Simulation summary

Task: estimate the optB86b-vdW result for tetragonal LiReO4 in #82.
Answer: atomic volume 20.5 Å^3/atom
Measurements on LiReO4 (P-1) find a volume of 14.47 Å³/atom (diffraction).

Task: estimate the r2SCAN+U+rVV10 result for tetragonal CrTi2O6 in #136.
Answer: atomic volume 10.1 Å^3/atom

Task: estimate the DFT-HSE06 result for tetragonal CaScNTe in #129.
Answer: atomic volume 22.0 Å^3/atom

Q: What does DFT-r2SCAN give for AuTaCl7 in P1?
A: The atomic volume is 29.9 Å^3/atom.

Q: What does HSEsol give for tetragonal Cu2CdSiSe4 in #82?
A: The atomic volume is 22.0 Å^3/atom.

Q: What does r2SCAN+rVV10 give for rhombohedral LaOBr in #166?
A: The atomic volume is 24.3 Å^3/atom.
Experimentally, LaOBr (P4/nmm) has a volume of 21.31 Å³/atom (diffraction).

Task: estimate the r2SCAN+U result for monoclinic BaCrTeO6 in #9.
Answer: atomic volume 14.8 Å^3/atom

Task: estimate the r2SCAN+U result for monoclinic AgFe2Cl8 in #12.
Answer: atomic volume 29.6 Å^3/atom

Q: What does r2SCAN+rVV10 give for rhombohedral Mo2Te3Se in #160?
A: The atomic volume is 24.6 Å^3/atom.

Task: estimate the DFT-r2SCAN result for rhombohedral Lu6AgC2Bi in #166.
Answer: atomic volume 21.4 Å^3/atom

Task: estimate the DFT-r2SCAN result for Pd3AgSn8 in Pm-3m.
Answer: atomic volume 23.4 Å^3/atom

Task: estimate the DFT-r2SCAN result for HfIrSn in F-43m.
Answer: atomic volume 21.1 Å^3/atom

Task: estimate the r2SCAN+rVV10 result for monoclinic LaPS in #11.
Answer: atomic volume 23.1 Å^3/atom

Q: What does DFT-r2SCAN give for tetragonal Ba(NH2)2 in #141?
A: The atomic volume is 14.5 Å^3/atom.

Q: What does DFT-r2SCAN give for rhombohedral Ba2Au in #166?
A: The atomic volume is 50.2 Å^3/atom.

Q: What does DFT-r2SCAN give for monoclinic ZrNF in #14?
A: The atomic volume is 12.7 Å^3/atom.

Task: estimate the r2SCAN+U result for orthorhombic CoAsO4 in #74 (NSP calculation).
Answer: atomic volume 10.0 Å^3/atom

Task: estimate the DFT-PBE result for LaAgSn in P63mc.
Answer: atomic volume 27.0 Å^3/atom

Q: What does DFT-PBE give for tetragonal Li2BaPd in #129?
A: The atomic volume is 27.5 Å^3/atom.

Q: What does r2SCAN+rVV10 give for monoclinic Cs2SiSe4 in #12?
A: The atomic volume is 34.9 Å^3/atom.
When it is measured, the volume is 35.12 Å³/atom (298 K, diffraction).

Q: What does DFT-r2SCAN give for tetragonal Ba3ScS4Cl in #140?
A: The atomic volume is 28.5 Å^3/atom.

Q: What does r2SCAN+U give for triclinic Cs3Co2F9 in #1?
A: The atomic volume is 18.7 Å^3/atom.

Q: What does DFT-r2SCAN give for orthorhombic SrNi5Ge2P in #63?
A: The atomic volume is 14.4 Å^3/atom.

Task: estimate the DFT-r2SCAN result for orthorhombic LuFeNi2B2 in #65.
Answer: atomic volume 10.6 Å^3/atom

Q: What does r2SCAN+U+rVV10 give for monoclinic RbFeCl3 in #15?
A: The atomic volume is 25.2 Å^3/atom.

Task: estimate the DFT-r2SCAN result for tetragonal Li3Ni2Sb2 in #122.
Answer: atomic volume 15.2 Å^3/atom

Task: estimate the r2SCAN+U result for cubic FeCrF6 in #225.
Answer: atomic volume 14.1 Å^3/atom

Task: estimate the r2SCAN+rVV10 result for orthorhombic Ca5Sb3 in #62.
Answer: atomic volume 30.7 Å^3/atom
As measured, Ca5Sb3 (P63/mcm) has a volume of 31.02 Å³/atom (diffraction).

Task: estimate the DFT-r2SCAN result for tetragonal Ba3LuS4Cl in #140.
Answer: atomic volume 29.2 Å^3/atom

Q: What does DFT-r2SCAN give for cubic ScBe4Al in #216?
A: The atomic volume is 11.6 Å^3/atom.

Task: estimate the DFT-r2SCAN result for rhombohedral K2La2MnO5 in #160.
Answer: atomic volume 17.5 Å^3/atom

Q: What does DFT-PBE give for C14 Laves phase BaMg2?
A: The atomic volume is 33.8 Å^3/atom.
As measured, it has a volume of 34.16 Å³/atom (diffraction).